calcioaravaipaite (Ca2PbAlF9): theory against experiment

Volume: lab: 13.34 Å³/atom (diffraction); 13.36 Å³/atom (diffraction) | calculated: r²SCAN+rVV10 12.95 Å³/atom; r²SCAN 13.19 Å³/atom